First-principles data

GGA-PBE run on HgSe (space group P3_221) (remark: without LO-TO splitting) finished: highest zone-center phonon = 221 cm⁻¹; vs lab value: HgSe (F-43m): highest zone-centre phonon 132 cm⁻¹ (far-infrared reflectivity)
GGA-PBE run on BrCl2La (space group Pm), -1.5% uniaxial strain along [100] finished: theoretical smallest direct gap = 4.121 eV